- L12 Ru3Nb, (311) surface, 4.6 Å film: DFT-LDA electron work function 4.41 eV
- Al9Ni4Co2 [R3, #146]: HSE06 hybrid DFT (remark: doubtful: it includes the strain energy of another functional's geometry) formation energy per atom -0.54 eV/atom
- Ga4SrO7 [C2/c, #15], Hg_Ga center (site 1 of 2), 1 in 8: HSE06 hybrid DFT computed maximum bandgap in the neighbourhood of the Fermi energy 2.533 eV, computed electronic gap between occupied and empty levels 1.329 eV, net μ_spin per cell 1 μ_B, maximum atom-resolved spin moment 0.240 μ_B
- SnTi4Te8 [I-4m2, #119], neutral Te_Ti center, 26-atom cell: PBEsol+DMFT largest long-lived d-shell local moment in the paramagnetic state 0.703 μ_B, max. instantaneous d moment 1.700 μ_B
- YF3 [P-3c1], La substituting for Y, 1 in 6: DFT-LDA computed maximum bandgap in the neighbourhood of the Fermi energy 6.501 eV, computed electronic gap between occupied and empty levels 6.501 eV
- RuMnCaP2 [F222, #22]: SOGGA11 DOS near E_F (about ±0.4 eV) 0.720 states/eV per atom, spin polarization near the Fermi level -20.89 %, maximum atom-resolved spin moment 0.591 μ_B
- Cs2KRbTe4Se2 [Cm]: r2SCAN meta-GGA hole effective mass (harmonic mean over directions) 1.761 m_e, formation energy referenced to the Cm phases of Cs2KRbTe6 and Cs2KRbSe6 48.51 meV per atom
- GeSbTe3 [P2_1/m, #11], two-dimensional (2D) nanosheet, 1 layer: HSE06 hybrid DFT DOS near E_F (about ±0.2 eV) 0.416 states/eV per atom
- MoWS2Te2 [Pm, #6], two-dimensional (2D) nanosheet, 2 layers: r²SCAN+D3(BJ) freestanding-film absorptance A(589 nm) 18.48 %, freestanding-film absorptance A(193 nm) 23.87 %
- SrAu5Zn, (100) film, about 11 Å thick, with Pt for the outermost Au: r2SCAN meta-GGA electron work function 4.75 eV
- NbLi2O3 [C2/m, #12], Zn_Li center (site 3 of 3), 1 in 12: HSE06 hybrid DFT computed maximum bandgap in the neighbourhood of the Fermi energy 2.322 eV, computed electronic gap between occupied and empty levels 0.888 eV, net μ_spin per cell 1 μ_B, maximum atom-resolved spin moment 0.393 μ_B
- Tl2MoNaF6 [Fm-3m, #225], Pb_Tl center, 1 in 6: HSE06 hybrid DFT (remark: doubtful: the moment doesn't fit the electron count, so bands are partly filled on this k-mesh) computed maximum bandgap in the neighbourhood of the Fermi energy 1.861 eV, computed electronic gap between occupied and empty levels 0.000 eV, net μ_spin per cell 9 μ_B, maximum atom-resolved spin moment 2.601 μ_B
- Cu3AsS4 [I-42m], Pd substituting for Cu (site 1 of 2), 1 in 15: r2SCAN meta-GGA DOS near E_F (about ±0.4 eV) 0.257 states/eV per atom
- Mo2SSeTe2, sheet: N12-SX (remark: doubtful) CBM depth below vacuum 3.50 eV
- W2S3Te [Cm], sheet, 2 layers: r²SCAN+D3(BJ) (remark: doubtful) VBM depth below vacuum 5.92 eV
- Nb4AuSiC2 [P-6m2], N substituting for C, 1 in 8: rMS-RPBEl (remark: doubtful: it includes the strain energy of another functional's geometry) substitution energy -0.36 eV
- NiAuSb [F-43m, #216]: r2SCAN meta-GGA V/N 18.3 Å³ per atom
- GaZr4GeC2 [P-6m2, #187], neutral V_Ge center, 32-atom cell: r2SCAN meta-GGA DOS near E_F (about ±0.4 eV) 0.387 states/eV per atom
- In3GaAs4 [P-4m2], neutral In-on-Ga antisite, 32-atom cell: r²SCAN+D4 computed maximum bandgap in the neighbourhood of the Fermi energy 0.224 eV, computed electronic gap between occupied and empty levels 0.224 eV; vs measured: undoped In0.75Ga0.25As (alloy, F-43m): band gap 0.57 eV (12 K, band-to-band photoluminescence peak)
- ZnCd3Te4 [I-42m, #121]: rMS-RPBEl computed VBM–CBM gap 0.93 eV
- Zn3N2 (zinc nitride) [Ia-3, #206], Ga_Zn center, 1 in 24: N12 (remark: doubtful) substitution energy -0.02 eV
- VCu2AgSe4 [P-42m, #111], neutral Ag_Cu center, 32-atom cell, from the pure elements: optB88-vdW (remark: doubtful: it includes the strain energy of another functional's geometry) ΔE_f 0.66 eV
- GaCr8Ta3 [P3m1, #156], neutral V_Cr center (site 2 of 4), 36-atom cell, from the pure elements: DFT (PBEsol) ΔE_f 2.41 eV
- SnGe3C2 [P3m1, #156]: HSE06 hybrid DFT computed VBM–CBM gap 0.00 eV